DFT-r2SCAN gives cubic RuLa4Mg (F-43m) a unit-cell edge length a of 14.32 Å. Experiment gives it a = 14.336 Å (powder X-ray diffraction).